{"formula": "orthorhombic K2FeO4", "sg": "Pnma, No. 62", "case": "compare: mixture", "xc": "LDA", "volume in LDA [Å³ per atom]": 14.80, "formation energy in LDA [eV per atom]": -1.666, "largest moment on an atom in LDA [μB]": 1.13, "observed": "formation enthalpy -1027 kJ/mol"}
{"formula": "orthorhombic LiSi7B6", "sg": "Cmce, No. 64", "case": "compare: mixture", "xc": "LDA", "volume in LDA [Å³ per atom]": 13.38, "formation energy in LDA [eV per atom]": -0.074}
{"formula": "cubic NaLi2Sn", "sg": "Fm-3m, No. 225", "case": "compare: mixture", "xc": "LDA", "volume in LDA [Å³ per atom]": 18.92, "formation energy in LDA [eV per atom]": -0.350}
{"formula": "rhombohedral CuZnS2", "sg": "R3m, No. 160", "case": "compare: mixture", "xc": "LDA", "volume in LDA [Å³ per atom]": 17.36, "formation energy in LDA [eV per atom]": -0.514}
{"formula": "L11 CoPt", "sg": "R-3m", "case": "compare: mixture", "xc": "LDA", "volume in LDA [Å³ per atom]": 12.74, "formation energy in LDA [eV per atom]": 0.011, "largest moment on an atom in LDA [μB]": 1.81, "observed": "CoPt (P4/mmm): volume 13.34 Å³/atom (diffraction), formation enthalpy -25 kJ/mol (thermochemical compilation)"}